Calculations on In5AlAs2Sb4 [P3m1, trigonal] with GGA-PBEsol (remark: without LO-TO splitting) yield an ω_max(Γ) of 334 cm-1. Calculations on InSnSb [P3m1] with SevenNet-0 (machine-learned potential) (remark: without LO-TO splitting) yield an ω_max(Γ) of 103 cm-1. With PET-OMat-S (machine-learned potential), we obtain for K2CaSnS4 [P2/m, monoclinic] (remark: without LO-TO splitting) an ω_max(Γ) of 271 cm-1. With HISS, we obtain for CuNiSn4 [R-3m, rhombohedral] (remark: without LO-TO splitting) an ω_max(Γ) of 165 cm-1. With r²SCAN, we obtain for FeGe2 [I4/mcm] (-2.4% uniaxial strain along [001], other dimensions held) (remark: without LO-TO splitting) an ω_max(Γ) of 349 cm-1. With CHGNet 0.3.0 (machine-learned potential), we obtain for titanium monoselenide (TiSe) [P-6m2, hexagonal] (using the TiS cell parameters) (remark: without LO-TO splitting) an ω_max(Γ) of 365 cm-1. With GGA-PBEsol, we obtain for HgGa4As4S [R3m, rhombohedral] (remark: without LO-TO splitting) an ω_max(Γ) of 347 cm-1. Calculations on Na3BrF2 [P-3m1, trigonal] with r²SCAN (remark: without LO-TO splitting) yield an ω_max(Γ) of 311 cm-1. With r²SCAN, we obtain for Cd4BeTe5 [R3m] (remark: without LO-TO splitting) an ω_max(Γ) of 461 cm-1. With r²SCAN, we obtain for ordered GeS0.5Se1.5 [C2, monoclinic] (remark: without LO-TO splitting) an ω_max(Γ) of 365 cm-1. Calculations on chalcopyrite copper indium telluride ((110)-plane biaxial strain: -1.5%, cell clamped out of plane) with r²SCAN (remark: without LO-TO splitting) yield an ω_max(Γ) of 180 cm-1. With GGA-PBEsol, we obtain for ScTl2InCl6 [R3, rhombohedral] (ε_[1-100] = -1.5%, uniaxial) (remark: without LO-TO splitting) an ω_max(Γ) of 269 cm-1. Calculations on Mg2CdZnSe4 [P-42m] with SevenNet-0 (machine-learned potential) (remark: without LO-TO splitting) yield an ω_max(Γ) of 261 cm-1. Calculations on ordered Cd0.25Zn0.5Hg0.25Se0.25Te0.75 [Cm, monoclinic] ((001)-plane biaxial strain: +2%, cell clamped out of plane) with PET-OMAD-S+D3(BJ) (machine-learned potential) (remark: without LO-TO splitting) yield an ω_max(Γ) of 185 cm-1. With DFT-LDA, we obtain for GeSb2Te4 [R3m] (+2.25% shear strain between [1-100] and [0001]) (remark: without LO-TO splitting) an ω_max(Γ) of 185 cm-1. Experimentally, GeSb2Te4 (alloy, R-3m) has a highest zone-centre phonon of 172.5 cm⁻¹ (film, Raman scattering at 633 nm). Calculations on AgCuHgSiTe4 [I-4, tetragonal] with GGA-PBEsol (remark: without LO-TO splitting) yield an ω_max(Γ) of 340 cm-1.